DFT results

Compound	Symmetry	Case	Method	Average volume per atom [Å³ per atom]	measured
orthorhombic Ge1 O8 Si3	Pmmm, orthorhombic	-	PBE	8.5	-
antiperovskite Gd3AlC	-	-0.5% biaxial strain in the (001) plane	CHGNet 0.3.0 (machine-learned potential)	24.1	-
trigonal B1 N4 Sc3	P3m1, trigonal	-	r2SCAN	12.6	-
orthorhombic Cr2 Ge6 Ti1	C222, orthorhombic	-1.5% biaxial strain in the (001) plane	BLYP	15.9	-
AlAsO4	P3221	-	PBEsol	13.9	volume = 13.66 Å³/atom (diffraction)
tetragonal Br2 Cl1 I1 In2 Tl2	P4mm, tetragonal	-1.2% uniaxial strain along [110]	PBE	35.1	-
MgAs2O6	Cmmm	-	PBEsol	9.8	-
cubic BaTiO3	Pm-3m	at 3 GPa	PBE	12.8	BaTiO3 (Pm-3m) at ambient pressure: volume = 12.86 Å³/atom (diffraction)